Calculated properties

CuZr₂Sb₃ (space group P4̄m2), compare: mixture
functional: GGA-PBE
volume in PBE: 22.32 Å³ per atom
formation energy in PBE: -0.471 eV per atom
measured: volume = 22.51 Å³/atom (diffraction)

ThSiS (space group P4/nmm)
functional: PBEsol, harmonic
lowest optical phonon at Γ (negative if imaginary) by PBEsol: -69 cm⁻¹
highest phonon at Γ without the LO shift by PBEsol: 291 cm⁻¹
lowest phonon among the waves that double the cell (negative if imaginary) by PBEsol: -68 cm⁻¹
most imaginary phonon (negative, or 0 if there is none) by PBEsol: -69 cm⁻¹
top of the phonon spectrum by PBEsol: 304 cm⁻¹

ordered Sn₀.₅Ge₀.₅P₂ (space group Pnma), temperature: 300, bands: hse06, carriers: holes, doping: 19
functional: r²SCAN's bands fitted to HSE06's (with spin-orbit coupling)
band gap of the bands used, in HSE06 with spin-orbit coupling: 1.65 eV

CsCl-type TlTb
functional: r²SCAN
remark: 4f moments left out
net magnetic moment: 0.00 μB per atom

BiSb₂Te (space group P3̄m1)
functional: r²SCAN
volume: 32.9 Å³ per atom

Tl2SrS2 (space group R-3m)
functional: r²SCAN
density: 6.17 g/cm³
energy above competing phases: 1 meV/atom
cohesive energy: 3.62 eV/atom

ScTeCl (space group Pmmn)
functional: r²SCAN+rVV10
volume: 28.6 Å³ per atom

HfCu₂Cs₂Se₄ (space group C222)
functional: HSE
theoretical band gap: 2.74 eV

Nb₂CN (space group P6₃/mmc)
functional: linear response in PBEsol
electron-phonon coupling λ: 0.64

SrRa₂I₆ (space group I4/mmm)
functional: r²SCAN+rVV10
density: 5.08 g/cm³
energy above competing phases: 53 meV/atom
cohesive energy: 3.53 eV/atom

Ag₂SrS₂ (space group P3̄m1)
functional: r²SCAN
formation energy: -1.06 eV per atom

B19 Mg₀.₅Cd₀.₅
functional: GGA-PBEsol
phonon-limited resistivity at 300 K along the best direction: 5.36 μΩ cm
ratio of the highest to the lowest resistivity by direction: 1.47
phonon-limited resistivity at 77 K by Ziman's formula: 1.21 μΩ cm
rise of the phonon-limited resistivity with temperature at 300 K: 0.35 % per K
Drude lifetime of the electrons at 300 K: 15.7 fs
plasma energy in PBEsol: 6.98 eV

LiSb₂ (space group P4/mbm)
functional: r²SCAN
least plasma energy over polarisations: 5.49 eV
share of sunlight that a flat surface absorbs: 23 %
plasmonic quality −ε1/ε2 at 300 nm: 0.56
reflectance at 300 nm: 52 %
transmittance of daylight through a film 10 nm thick: 26 %
contrast of the reflectance between polarisations at 300 nm: 7 points

AlGaSe₃ (space group Cmc2₁)
functional: HSE06+D3
theoretical band gap: 2.48 eV

TiMgN₂ (space group R3̄m)
functional: r²SCAN
volume: 9.8 Å³ per atom

Nb₂K₂Si₃O₁₂ (space group P2₁3), compare: mixture
functional: RPBE
volume in RPBE: 14.60 Å³ per atom
formation energy in RPBE: -2.519 eV per atom